Calculated properties

Q: What does PET-OMat-S (machine-learned potential) give for cubic BaSnO3 (Pm-3m)?
A: The cell volume per atom is 15 Å^3/atom.
In experiments on BaSnO3 (Pm-3m), the volume is 13.87 Å³/atom (diffraction).

Q: What does DFT-PBEsol give for W₂TiSi₃ (Cm)?
A: The cell volume per atom is 14 Å^3/atom.

Q: What does PET-OMAD-S (machine-learned potential) give for tetragonal WO3 (P4/ncc) (-3% biaxial strain in the (100) plane)?
A: The cell volume per atom is 13 Å^3/atom.
When unstrained WO3 (P4/ncc) is measured, the volume is 13.74 Å³/atom (diffraction).

Task: estimate the rigid-ion Morse (force field) result for Ca₂ZrSnO₆ (P4/mmm) (under an applied pressure of 7.5 GPa).
Answer: cell volume per atom 13 Å^3/atom

Task: estimate the DFT-r2SCAN result for LaLuO₃ (R-3c).
Answer: cell volume per atom 15 Å^3/atom

Q: What does DFT (LDA) give for ordered Ca₀.₅Sr₀.₅O (P4/mmm)?
A: The cell volume per atom is 16 Å^3/atom.

Task: estimate the DFT-PBE result for SiGeN₂O (Cc) (-1% [100] uniaxial strain).
Answer: cell volume per atom 13 Å^3/atom

Q: What does DFT-r2SCAN give for HfO2 (P42/nmc)?
A: The cell volume per atom is 11 Å^3/atom.
Measurements on HfO2 (P21/c) find a volume of 11.53 Å³/atom (diffraction).

Q: What does DFT-PBEsol give for Mn₅CdTe (P4/mmm)?
A: The cell volume per atom is 16 Å^3/atom.

Q: What does AM05 give for Hf₂Ag (I4/mmm) (+3% isotropic strain within the (001) plane)?
A: The cell volume per atom is 20 Å^3/atom.

Q: What does PBE+U give for VNbO₂F₃ (P-1)?
A: The cell volume per atom is 13 Å^3/atom.

Task: estimate the DFT-PBE result for ZrSi₂O₆ (C222) (+4.5% isotropic strain within the (001) plane).
Answer: cell volume per atom 18 Å^3/atom

Q: What does PET-OMat-S (machine-learned potential) give for NbWV₂O₈ (P2/m) (+2% [100] uniaxial strain) (remark: doubtful: it relaxed to a cell whose proportions differ from the given one's by over 8%)?
A: The cell volume per atom is 12 Å^3/atom.

Q: What does PET-OMat-S (machine-learned potential) give for TaNb₃As₂P₂ (Cm) (-0.8% [100] uniaxial strain)?
A: The cell volume per atom is 17 Å^3/atom.

Q: What does DFT-PBE give for RuNi₂AgAl₄ (R-3m) (+2.4% isotropic strain within the (0001) plane)?
A: The cell volume per atom is 14 Å^3/atom.

Task: estimate the DFT (LDA) result for ordered Si₁.₅Ge₀.₅C (P3m1).
Answer: cell volume per atom 13 Å^3/atom